According to GGA-PBEsol, a (100) slab of NiSi (nickel monosilicide) (about 8 Å thick, with Ge for the outermost Si) has a mean distance to the nearest neighbour of 2.298 Å, a height between the outermost atoms of 7.060 Å and a distance from a replaced site to the nearest atom of the rest of the film of 2.387 Å.

At the HSE06@PBE level, the (11-20) ordered In0.5Al0.5Sb surface [P3m1] (4.5 Å film) shows a computed band gap of 1.99 eV.

At the GGA-PBE level, FeNi [R-3m] shows a lattice constant a of 2.519 Å and a lattice constant c of 12.39 Å.

At the GGA-PBE level, B3Al2As5 [C2] shows a volume of 17.4 Å³/atom.

According to RPBE, CuCo [P63/mmc] has a density of states within about 0.2 eV of the Fermi level of 0.988 states/eV per atom, a mean Fermi velocity of 3.155 10⁵ m/s, a spin polarisation near the Fermi level of -66.77 % and a largest spin moment on one atom of 1.528 μB.

According to HSE06@PBE, a two-dimensional crystal of GaS (gallium(II) sulfide) has an ionization potential of 6.80 eV.

At the GGA-PBEsol level, Si substituting for Ga (site 2 of 3) in InGa3As4 [R3m] (1 in 12) shows a computed gap between filled and empty levels of 0.000 eV.

According to GGA-PBE, monoclinic KH2N has a formation energy of -0.35 eV/atom. Experimentally, KH2N (P21/m) has a formation enthalpy of -128.9 kJ/mol (single crystal, 298 K).

At the PBEsol+U level, a two-dimensional crystal of CrOCl (chromium(III) oxychloride) [Pmmn] (2 layers) shows an electron affinity of 5.20 eV.

According to LDA, the point defect Bi_Te in rocksalt lead(II) telluride (1 in 16) (remark: doubtful) has a net spin moment of the cell of 0.012 μB and a largest spin moment on one atom of 0.006 μB.

According to GGA-PBE, hcp cobalt [P63/mmc] (remark: doubtful) has a mean Fermi velocity of 3.467 10⁵ m/s.

At the GGA-PBEsol level, the point defect v_Na[0] in Na3H6VO7 [R3] (34-atom cell) (remark: doubtful) shows a net spin moment of the cell of 0.066 μB and a largest spin moment on one atom of 0.134 μB.

At the GGA-PBE level, the (010) surface of NbSn2 [Fddd] (5.0 Å film) shows a density of states within about 0.2 eV of the Fermi level of 0.724 states/eV per atom.

At the rev-vdW-DF2 level, WS2 [P63/mmc] shows a hole mass (harmonic mean over directions) of 0.619 m_e. In experiments on WS2 (single-layer 2H, P63/mmc), the hole mass is 0.45 m_e (monolayer, doped, 85 K, ARPES).

According to GGA-PBE, V2Nb4C3 [C2/m] has a volume of 13.2 Å³/atom.

According to PW91, the (11-20) InBP2 surface [R3m] (3.7 Å film) has a computed band gap of 1.19 eV.